Calculated properties

[SCAN] Ba2Bi2O5 (Ima2), biaxially strained by -4.5% in the (001) plane: calculated band gap = 1.61 eV
[MACE-MPA-0+D3(BJ) (machine-learned potential)] ScBiO3 (Cc), +1.5% axial strain in the [001] direction: volume = 13.9 Å³/atom; vs experiment: unstrained ScBiO3 (C2): volume = 13.73 Å³/atom (diffraction)
[PET-OMAD-S (machine-learned potential)] LiCuAlGaSe4 (Ama2): bulk modulus = 54 GPa
[PBEsol] Sr2CuFeO3S (P4/nmm): lattice constant a = 3.844 Å, lattice constant c = 15.54 Å, density = 5.420 g/cm³, mean distance to the nearest neighbour = 2.182 Å; vs experiment: a = 3.902, c = 15.644 Å (300 K, synchrotron powder X-ray diffraction)
[r2SCAN] Ca2HfZrSb4 (P2/m): formation energy = -0.94 eV/atom
[vdW-DF2] TiCoFe4 (F-43m) (remark: doubtful): formation energy = -0.09 eV/atom
[PBEsol] LiLa2FeO6 (R-3), biaxially strained by -3% in the (11-20) plane (remark: not the ground state): volume = 10.6 Å³/atom
[rVV10] CH4N2Se (P21212), under an applied pressure of 1 GPa: mean electron effective mass = 1.19 m_e
[PET-OMat-S (machine-learned potential)] Fe8Ag (I4/mmm): bulk modulus = 139 GPa
[PBEsol] BaSrRu2O6 (Imm2), +1.5% axial strain in the [001] direction: density of states within about 0.2 eV of the Fermi level = 0.503 states/eV per atom, spin polarisation near the Fermi level = -8.35 %, largest spin moment on one atom = 1.171 μB, energy relative to the unstrained cell = 1.821 meV/atom, uniaxial stress, positive in tension = 3.198 GPa
[PET-MAD-S 1.6+D3(BJ) (machine-learned potential)] Cs2SnCl4I2 (I4/mmm): formation energy = -1.68 eV/atom
[rev-vdW-DF2] Zr4GeSSe9 (Cm): density of states within about 0.4 eV of the Fermi level = 0.250 states/eV per atom
[HSE06] Pb3Si3N8 (P-6): calculated smallest direct gap = 1.321 eV
[PBEsol+DMFT] Zr2MnIn (P4/mmm), at 7.5 GPa: calculated band gap = 0.00 eV
[DD-RSH-CAM] Sr4PbO5 (I4): calculated band gap = 4.51 eV
[PBEsol] RbAuF6 (R-3): formation energy = -1.55 eV/atom